a calculation of masses (PBEsol's bands fitted to HSE06's, without spin-orbit coupling) gives SrMg$_5$Sb$_4$ (P$\bar{3}$m1) (carriers: electrons) a m$_e$* (HSE06, lightest direction) of 0.23 m₀, a largest principal electron effective mass (HSE06) of 1.02 m₀, an electron density-of-states effective mass (HSE06) of 1.44 m₀, an assured DOS mass m$_d$* for electrons from HSE06 of 1.44 m₀, an electron complexity factor (HSE06) of 10.1 and an assured N$_v$*K* for electrons (HSE06) of 10.1. r2SCAN predicts that RuPdAl$_2$ (P4/mmm) has a theoretical density of 8.02 g/cm^3, a cohesive energy of the solid of 5.29 eV per atom and a DOS at E$_F$ of 0.181 per eV per atom. r2SCAN gives NaSb(PO$_4$)$_2$ (R$\bar{3}$) a theoretical density of 3.59 g/cm^3 and a cohesive energy of the solid of 4.86 eV per atom. r2SCAN gives Cs$_2$Au (Cmcm) an atomic volume of 60.4 Å^3/atom. r2SCAN predicts that Fe$_8$C (I4/mmm) has an atomic volume of 11.2 Å^3/atom. r2SCAN predicts that K$_2$NbO$_3$(OH) (Cm) has a high-frequency dielectric constant ε$_∞$ (r2SCAN) of 3.62. PBE gives ZrAu$_2$Zn (Fm$\bar{3}$m) a magnetic moment of 0.00 μ_B/atom. r2SCAN predicts that CaLaBi (I4/mmm) has a r2SCAN logarithmically averaged phonon energy ħω_log of 8.6 meV and an electron–phonon coupling constant times mean square phonon energy in r2SCAN of 28 meV². phonons alone in PBEsol, at 300 K, with spin-orbit coupling predicts that Hf$_3$HgB$_4$ (P$\bar{6}$m2) has an electron-phonon resistivity at room temperature (SOC included) of 11.99 μΩ cm and an electron λ$_{mfp}$ (300 K, with SOC) of 16.8 nm. HSE06, on the structure from r2SCAN+rVV10 gives Li$_2$ZnCl$_4$ (Fd$\bar{3}$m) a high-frequency dielectric constant (HSE06) of 2.96. r2SCAN+rVV10 predicts that MgBe$_3$Ge$_2$O$_8$ (P3) has a theoretical density of 2.75 g/cm^3, an energy relative to competing phases of 211 meV/atom and a cohesive energy of the solid of 5.52 eV per atom. Boltzmann equation in PET-MAD (on a structure that the potential relaxed and DFT didn't) predicts that AuRhO$_2$ (R$\bar{3}$m) (temperature: 300) has a thermal-conductivity-weighted median phonon mean free path at room temperature from the BTE with a machine-learning interatomic potential of 135.3 nm. r2SCAN+rVV10 gives KLi$_2$F$_3$ (I4/mmm) a static dielectric constant of 7.3. r2SCAN+rVV10 predicts that Rb$_2$Te$_7$ (P4/m) has a magnetic moment of 0.00 μ_B/atom. PBE gives Ta$_3$Cr$_2$NiSi$_3$ (Amm2) an atomic volume of 13.9 Å^3/atom. r2SCAN predicts that RhSi (Pm$\bar{3}$m) has an atomic volume of 12.9 Å^3/atom. In experiments on RhSi (P21/c), the volume is 13.04 Å³/atom (diffraction).